Compound, Symmetry, System, Functional, Result, experiment
ordered NbAs0.5P0.5, "Pc, no. 7", -, DFT (PBE), formation energy -0.85 eV/atom, -
ordered Sc0.5In0.5N(010) slab, "Pmmn, no. 59", 6.9 Å thick layer, rev-vdW-DF2, valence band maximum below the vacuum level 4.39 eV, -
As3Ga2In(100) slab, "Imm2, no. 44", 10.2 Å thick layer, r²SCAN+D3(BJ)-ATM, surface formation energy 0.75 J m⁻², -
M'-lutetium tantalate, "P2/c, no. 13", -, DFT (PBEsol), volume 11.8 A^3/atom, volume 11.92 Å³/atom (diffraction)